DFT results

With r2SCAN meta-GGA, we obtain for Sc4As3S [Cmmm, No. 65] (+1% biaxial strain parallel to (001)) a lattice constant a of 7.736 Å, a unit-cell edge length b of 10.93 Å, a c lattice constant of 3.806 Å, a mass per unit volume of 4.507 g/cc, a mean nearest-neighbour distance of 2.712 Å and a distance from scandium to the closest atom in its first coordination shell of 2.710 Å. With r2SCAN meta-GGA, we obtain for half-Heusler HfIrSb a lattice constant a of 6.300 Å, a mass per unit volume of 13.08 g/cc, a mean nearest-neighbour distance of 2.728 Å and an average distance between Sb and its 4 nearest neighbours of 2.728 Å. With r2SCAN meta-GGA, we obtain for LaRuSi [P4/nmm, No. 129] a lattice constant a of 4.246 Å, a c lattice constant of 7.203 Å, a mass per unit volume of 6.856 g/cc, a mean nearest-neighbour distance of 2.648 Å and an average distance between Si and its 4 nearest neighbours of 2.423 Å. In experiments on it, a = 4.211, c = 7.078 Å (diffraction). Calculations on Ca2LaTaO6 [R-3, No. 148] (+0.8% biaxial strain parallel to (0001)) with r2SCAN meta-GGA yield a lattice constant a of 5.974 Å, a c lattice constant of 14.17 Å, a mass per unit volume of 5.641 g/cc, a mean nearest-neighbour distance of 2.113 Å, a distance from calcium to the closest atom in its first coordination shell of 2.338 Å and a maximum first-shell bond length around calcium of 2.520 Å. With r2SCAN meta-GGA, we obtain for BeCd2Zn2Te5 [Imm2] a lattice constant a of 4.352 Å, a unit-cell edge length b of 4.352 Å, a c lattice constant of 31.50 Å, a mass per unit volume of 5.581 g/cc and a mean nearest-neighbour distance of 2.644 Å. Calculations on Ca2MgSnN [P4/mmm, No. 123] with r2SCAN meta-GGA yield a lattice constant a of 5.058 Å, a c lattice constant of 4.129 Å, a mass per unit volume of 3.728 g/cc and a mean nearest-neighbour distance of 2.490 Å. With r2SCAN meta-GGA, we obtain for B4 magnesium selenide (uniaxial strain ε = -0.75% along [11-20]) a lattice constant a of 4.218 Å, a c lattice constant of 6.818 Å, a mass per unit volume of 3.282 g/cc, a mean nearest-neighbour distance of 2.567 Å, a distance from selenium to the closest atom in its first coordination shell of 2.567 Å and a maximum first-shell bond length around selenium of 2.576 Å. Experimentally, unstrained MgSe (hexagonal, P63mc) has a = 4.145, c = 6.723 Å. Experimentally, unstrained MgSe (rock salt, Fm-3m) has a density of 4.21 g/cm³. With DFT (PBEsol), we obtain for KAlSe2 [C2, No. 5] a lattice constant a of 12.37 Å, a unit-cell edge length b of 7.303 Å, a c lattice constant of 6.090 Å, a mass per unit volume of 2.775 g/cc, a mean nearest-neighbour distance of 2.603 Å and a conventional unit cell angle β of 102.9 deg. With HSE06 hybrid DFT, we obtain for SrZnO2 [Pnma] (at 12 GPa) a lattice constant a of 5.575 Å, a unit-cell edge length b of 3.279 Å, a c lattice constant of 10.70 Å, a mass per unit volume of 6.284 g/cc, a mean nearest-neighbour distance of 2.079 Å and a distance from zinc to the closest atom in its first coordination shell of 1.945 Å. When SrZnO2 (Pnma) is measured, a = 5.84, b = 3.35, c = 11.37 Å (diffraction, on the paper's own axes). With DFT (PBEsol), we obtain for rosiaite-type calcium metaantimonate (-3% biaxial strain parallel to (0001)) a lattice constant a of 5.119 Å, a c lattice constant of 5.180 Å, a mass per unit volume of 5.362 g/cc, a mean nearest-neighbour distance of 2.029 Å, a distance from antimony to the closest atom in its first coordination shell of 1.988 Å and a maximum first-shell bond length around antimony of 1.988 Å. As measured, unstrained CaSb2O6 (P-31m) has a = 5.22, c = 5.01 Å. With r2SCAN meta-GGA, we obtain for PdAu4Sn [P-1, No. 2] a lattice constant a of 4.184 Å, a unit-cell edge length b of 5.235 Å, a c lattice constant of 5.680 Å, a mass per unit volume of 15.72 g/cc, a mean nearest-neighbour distance of 2.809 Å and an average distance between Sn and its 12 nearest neighbours of 2.943 Å. With r2SCAN meta-GGA, we obtain for NbCuNi6 [Cmmm, No. 65] a lattice constant a of 5.099 Å, a unit-cell edge length b of 7.003 Å, a c lattice constant of 5.103 Å, a mass per unit volume of 9.269 g/cc, a mean nearest-neighbour distance of 2.490 Å and a distance from niobium to the closest atom in its first coordination shell of 2.536 Å.